KSnH [Ama2] (-1% biaxial strain in the (001) plane) was studied in MN15-L, where its calculated bandgap equals 0.30 eV. Within PBEsol, WNbGe2Si2 [Cm] is found to have a longitudinal sound velocity vl (polycrystalline) of 6.564 km s⁻¹, a vt (polycrystal) of 4.085 km s⁻¹ and a θD^el of 547.9 K. Within HSE06, SiTe2 [I-42d] (uniaxial strain ε = -0.8% along [001]) is found to have a calculated minimum direct band gap of 2.237 eV. Within HSE06, Zr3V3C2N4 [P3m1] is found to have a calculated bandgap of 0.00 eV. Co7Al [Fm-3m] was studied in PBEsol, where its N(E) within ~0.2 eV of EF equals 1.319 states/eV per atom, its spin polarization ratio near the Fermi energy equals -62.16 %, its G_VRH equals 91.32 GPa, its VRH Young's modulus equals 240.9 GPa, its C11 equals 285.4 GPa and its C12 equals 190.0 GPa. Ca2Ni3As [R-3m] was studied in r2SCAN, where its N(E) within ~0.2 eV of EF equals 0.543 states/eV per atom. SrAu2As2 [I4/mmm] was studied in OFR2, where its N(E) within ~0.2 eV of EF equals 0.331 states/eV per atom. Within MACE-MPA-0 (machine-learned potential), Sr4CoAu [P4/mmm] is found to have a formation energy from the elements of -0.02 eV per atom. wurtzite BN (uniaxial strain ε = -2.4% along [1-100]) was studied in BLYP, where its calculated minimum direct band gap equals 8.255 eV. Experimentally, BN (hexagonal (layered), P63/mmc) has a smallest direct gap of 6.42 eV (film, 300 K, photocurrent excitation spectroscopy). Cu2AgB [R3m] was studied in vdW-DF3-opt2, where its N(E) within ~0.2 eV of EF equals 0.343 states/eV per atom. Sc5C [R-3m] was studied in PET-OMAD-S (machine-learned potential), where its G_VRH equals 31.15 GPa, its VRH Young's modulus equals 79.20 GPa, its C11 equals 121.8 GPa, its C12 equals 38.90 GPa, its C13 equals 26.07 GPa and its C33 equals 98.96 GPa. Na2CuAs [Cmcm] (+1% uniaxial strain along [001]) was studied in r2SCAN, where its lowest q = 0 optical phonon frequency ν_opt (minus sign if imaginary) equals 93.87 1/cm. InSb-IV [Cmcm] (uniaxial strain ε = +2.4% along [100]) was studied in optPBE-vdW (remark: without LO-TO splitting), where its maximum zone-center phonon frequency (no LO-TO splitting) equals 150 1/cm. In the lab, unstrained InSb (F-43m) shows a highest zone-centre phonon of 184.8 cm⁻¹. ZrTiSnSe6 [P3m1] (uniaxial ε_[0001] = +1.5%, ε⊥ = 0) was studied in HSE06+D3, where its average nearest-neighbor distance equals 2.643 Å, its minimum first-shell distance around Se equals 2.583 Å and its d_max from Se to its first coordination shell equals 2.674 Å. RbLi2F3 [I4/mmm] was studied in PBEsol, where its bulk modulus B equals 50 GPa. Within HSE06, ordered InP0.2As0.4Sb0.4 [C2/m] is found to have a cell volume per atom of 24.5 Å^3/atom. Within HSE06, Cd2Si [Fm-3m] is found to have a bulk modulus B of 59 GPa. SrZnO2 [Pnma] (under 4 GPa) was studied in HSE06, where its calculated bandgap equals 4.00 eV. Experiment gives SrZnO2 (Pnma) a band gap of 3.95 eV (nanostructure, optical absorption edge). ordered TiSSe0.5Te0.5 [P3m1] was studied in optB88-vdW, where its bulk modulus B equals 38 GPa. Li2ZnGeS4 [I-42m] was studied in r2SCAN (remark: without LO-TO splitting), where its maximum zone-center phonon frequency (no LO-TO splitting) equals 401 1/cm. ordered In0.5Ga1.5PBi [Amm2] was studied in HSE06, where its calculated bandgap equals 0.00 eV. La5AuS8 [I-4] was studied in PBEsol, where its calculated bandgap equals 0.84 eV. Ca2LaS3 [P-3m1] was studied in HSE06, where its N(E) within ~0.2 eV of EF equals 0.218 states/eV per atom, its G_VRH equals 42.72 GPa, its VRH Young's modulus equals 105.8 GPa, its C11 equals 119.9 GPa, its C12 equals 35.17 GPa and its C13 equals 45.64 GPa. chalcopyrite AgTlSe2 [I-42d] ((100) biaxial strain, ε = -2.25%) was studied in BEEF-vdW, where its cell volume per atom equals 31.0 Å^3/atom. As measured, unstrained AgTlSe2 (P-31m) has a volume of 28.01 Å³/atom (diffraction). Within optB88-vdW, YLu2F3Br6 [C2/m] (uniaxial strain ε = +1% along [001]) is found to have a cell volume per atom of 27.6 Å^3/atom. ordered In0.75Al0.25As0.5Sb0.5 [Cmm2] was studied in PBEsol (remark: without LO-TO splitting), where its maximum zone-center phonon frequency (no LO-TO splitting) equals 307 1/cm. Within PET-MAD-S 1.6 (machine-learned potential), Ti2VGeSi5 [C2] is found to have a G_VRH of 118.4 GPa, a VRH Young's modulus of 277.4 GPa, a Voigt-Reuss-Hill Poisson ratio ν_VRH of 0.171, a longitudinal sound velocity vl (polycrystalline) of 7.841 km s⁻¹, a vt (polycrystal) of 4.939 km s⁻¹ and a θD^el of 676.9 K. lonsdaleite Ge was studied in M06, where its calculated minimum direct band gap equals 0.857 eV. Within r2SCAN+D3(BJ), ZrNbSe4 [P2/m] is found to have a formation energy from the elements of -1.23 eV per atom. ordered Cs0.5K0.5InCl3 [R3] was studied in DD-r2SCANH, where its calculated bandgap equals 4.07 eV. Within PBEsol, Al3B2P3As2 [R3m] ((0001) biaxial strain, ε = -1.5%) (remark: doubtful: the smearing may have much effect on the result; without LO-TO splitting) is found to have a maximum zone-center phonon frequency (no LO-TO splitting) of 733 1/cm. AlCu [P6/mmm] was studied in LDA, where its calculated bandgap equals 0.00 eV. In the lab, AlCu (body-centered orthorhombic) shows a band gap of 0 eV (metallic, no gap).